Calculated properties

r2SCAN meta-GGA run on O5 Sc2 Sr2 (space group C2/m) finished: volume = 14 Å³ per atom
optPBE-vdW run on Hf3 S5 Se1 (space group R3) finished: volume = 24 Å³ per atom
HISS+SOC run on Cd1 Cu2 Se2 Si1 Te2 (space group C2) finished: volume = 25 Å³ per atom
SevenNet-0 (machine-learned potential) run on BaSeBr (space group Immm), -1.5% uniaxial strain along [010] finished: volume = 37 Å³ per atom
r2SCAN meta-GGA run on eta-Mn3N2 (space group I4/mmm) finished: volume = 11 Å³ per atom
HSE12 run on Ba2 Ni1 O6 Sb1 (space group Fm-3m) finished: volume = 13 Å³ per atom
r2SCAN meta-GGA run on Nb2WMo (space group C2/m) finished: volume = 17 Å³ per atom
r2SCAN meta-GGA run on La3LuLi4O4 (space group I4mm) finished: volume = 24 Å³ per atom
TM run on C1 Hf1 Si1 Sn1 (space group R3m) finished: volume = 18 Å³ per atom
DFT (PBEsol) run on La3 S8 Y1 (space group P1) finished: volume = 24 Å³ per atom
DFT-LDA run on F3 In1 Pd1 (space group Pm-3m) finished: volume = 15 Å³ per atom
HISS+SOC run on φ-AgIn2 (space group I4/mcm) finished: volume = 22 Å³ per atom [observed: volume = 22.17 Å³/atom (diffraction)]
PET-OMAD-S (machine-learned potential) run on Ir2 Pt1 Ti3 (space group P4/mmm), (001)-plane biaxial strain: +2.4% finished: volume = 15 Å³ per atom
DFT (PBEsol) run on B1 Hf3 N1 (space group R3m) finished: volume = 15 Å³ per atom
r²SCAN+SOC run on Ag1 Al2 Ba1 Si1 (space group I4mm) finished: volume = 22 Å³ per atom
PET-OMAD-S (machine-learned potential) run on As1 P7 Sr5 (space group Cm) finished: volume = 25 Å³ per atom
MACE-MPA-0 (machine-learned potential) run on RbNa2CuS2 (space group I4/mmm) finished: volume = 28 Å³ per atom
r²SCAN+SOC run on Zr2CN (space group Pmmn) finished: volume = 13 Å³ per atom
MACE-MPA-0+D3(BJ) (machine-learned potential) run on Al1 Ga2 H3 K3 Sb3 (space group Cm) finished: volume = 25 Å³ per atom
r2SCAN meta-GGA run on Cl1 Cs2 F3 K1 Rb1 (space group Pm) finished: volume = 28 Å³ per atom
DFT (PBEsol) run on ordered Sc0.6In0.2Al0.2N (space group Imm2) finished: volume = 11 Å³ per atom
r²SCAN+SOC run on Hf5 Mo1 (space group Cmmm) finished: volume = 21 Å³ per atom
MACE-MPA-0 (machine-learned potential) run on B2 NiMn, ε_[111] = +4.5%, uniaxial finished: volume = 13 Å³ per atom [observed: unstrained NiMn (Pm-3m): volume = 13.23 Å³/atom (diffraction)]
HSE06 hybrid DFT run on B1 O6 Ru1 Sr2 (space group Fm-3m) (remark: not the ground state) finished: volume = 10 Å³ per atom